First-principles data

compound & symmetry & expt. & functional & remark & result \\
\hline
ZrMo2O8 & C2/c & - & HSE06 & - & computed direct band gap 4.45 eV; computed E$_{gap}$ with SO coupling 4.35 eV \\
SnS$_{2}$ & #165 & SnS2 (CdI2 type (C6), P-3m1): smallest direct gap = 2.88 eV (direct transition, optical absorption) & HSE06 & - & computed direct band gap 2.40 eV \\
AlP & #136 & AlP (phase not stated): smallest direct gap = 3.62 eV (77 K) & HSE06 & - & computed direct band gap 2.56 eV \\
ReTeS & #216 & - & HSE06 & - & computed direct band gap 1.16 eV \\
CoAlO$_{3}$ & #148 & - & r2SCAN & - & computed direct band gap 2.15 eV \\
Rb3Zr2I7 & P2/m & - & HSE06 & - & computed direct band gap 0.91 eV \\
MgSb$_{2}$Te$_{4}$ & #227 & - & HSE06 & - & computed direct band gap 1.69 eV; computed E$_{gap}$ with SO coupling 1.04 eV \\
Ba$_{3}$Sr$_{9}$Bi$_{4}$Br$_{12}$ & #166 & - & HSE06 & - & computed direct band gap 1.95 eV; computed E$_{gap}$ with SO coupling 1.47 eV; crystal density 4.36 g cm⁻³; ΔE vs. competing phases 41 meV/atom \\
HgIr$_{2}$Se$_{4}$ & #11 & - & HSE06 & - & computed direct band gap 0.90 eV; computed E$_{gap}$ with SO coupling 0.87 eV \\
N$_{2}$H$_{8}$ThW$_{6}$S$_{20}$Br$_{14}$ & #2 & - & HSE06+D3 & - & computed direct band gap 3.05 eV; computed E$_{gap}$ with SO coupling 2.92 eV; crystal density 4.49 g cm⁻³; ΔE vs. competing phases 100 meV/atom \\
Sr3WO6 & P21/c & - & HSE06 & - & computed direct band gap 4.74 eV \\
Hf$_{2}$O$_{2}$SeS & #99 & - & HSE06 & - & computed direct band gap 1.80 eV \\
Li$_{2}$MgHfO$_{4}$ & #119 & - & HSE06 & - & computed direct band gap 5.45 eV \\
sulvanite-type Cu$_{3}$NbS$_{4}$ & - & - & HSE06 & - & computed direct band gap 3.12 eV \\
ScGaTe$_{3}$ & #62 & - & r2SCAN & - & computed direct band gap 0.89 eV \\
CaAl$_{2}$ThO$_{6}$ & #31 & - & HSE06 & - & computed direct band gap 6.91 eV; computed E$_{gap}$ with SO coupling 6.78 eV \\
SbO(PO4) & P4/n & - & r2SCAN+rVV10 & - & computed direct band gap 3.56 eV \\
LiInSn$_{2}$Sb$_{4}$ & #121 & - & HSE06 & - & computed direct band gap 0.37 eV \\
HfOSe & #198 & - & HSE06 & - & computed direct band gap 4.14 eV; computed E$_{gap}$ with SO coupling 3.17 eV \\
Na$_{2}$SeS$_{4}$ & #15 & - & HSE06+D3 & - & computed direct band gap 2.15 eV; crystal density 2.78 g cm⁻³ \\
Cs$_{3}$Mo$_{2}$O$_{8}$ & #15 & - & r2SCAN+U & - & computed direct band gap 1.70 eV \\
K$_{2}$CuHgInS$_{4}$ & #15 & - & HSE06 & - & computed direct band gap 2.70 eV; computed E$_{gap}$ with SO coupling 2.68 eV \\
Zn3MoN4 & P-43m & - & HSE06 & - & computed direct band gap 3.18 eV; computed E$_{gap}$ with SO coupling 2.59 eV; crystal density 5.96 g cm⁻³; ΔE vs. competing phases 34 meV/atom \\
CuBe$_{2}$GaTe$_{4}$ & #121 & - & HSE06+D3 & - & computed direct band gap 2.35 eV; computed E$_{gap}$ with SO coupling 1.26 eV; crystal density 5.80 g cm⁻³; ΔE vs. competing phases 19 meV/atom \\
SrBiSbO$_{6}$ & #149 & - & HSE06 & - & computed direct band gap 3.44 eV; computed E$_{gap}$ with SO coupling 3.33 eV \\
CuVMoO5(TeO3) & P21/c & - & HSE06 & - & computed direct band gap 2.40 eV \\
Na$_{2}$NbSbO$_{6}$ & #14 & - & HSE06 & - & computed direct band gap 4.34 eV; computed E$_{gap}$ with SO coupling 4.33 eV \\
Ca$_{2}$CdAs$_{2}$ & #36 & band gap = 1.0 eV (UV/vis absorption) & HSE06 & - & computed direct band gap 1.57 eV \\
Li$_{2}$HoYTe$_{4}$ & #10 & - & HSE06 & 4f levels left out & computed direct band gap 1.03 eV; computed E$_{gap}$ with SO coupling 0.76 eV \\
BiInF$_{8}$ & #65 & - & HSE06+D3 & - & computed direct band gap 3.31 eV; computed E$_{gap}$ with SO coupling 3.12 eV; crystal density 5.57 g cm⁻³; ΔE vs. competing phases 69 meV/atom \\
RbAsS6 & P21/m & - & r2SCAN+rVV10 & - & computed direct band gap 1.70 eV \\
Li$_{2}$Sc$_{3}$Ti$_{4}$N$_{9}$ & #12 & - & HSE06 & - & computed direct band gap 1.92 eV; crystal density 4.34 g cm⁻³; ΔE vs. competing phases 42 meV/atom \\